First-principles data

Task: estimate the HSE06+D3 result for lithium iodate (LiIO3) (R-3).
Answer: mean atomic volume 14 Å3/atom
Experimentally, LiIO3 (P42/n) has a volume of 14.49 Å³/atom (diffraction).

Task: estimate the r2SCAN meta-GGA result for Bi2Ga4NiPa2 (I4/mmm).
Answer: ΔE_f -0.3 eV/atom

Task: estimate the PBEsol result for GaN: GaN with 1 C, 1 O and 1 H added, and 2 Ga and 1 N removed, structure a5344d.
Answer: relative energy (starting structure = 0) 0.08 eV

Q: What does PBEsol give for Si: the Si(001) surface with 2 Ge, 1 Sb and 1 Si added, structure a49467?
A: The relative energy (starting structure = 0) is 0.10 eV.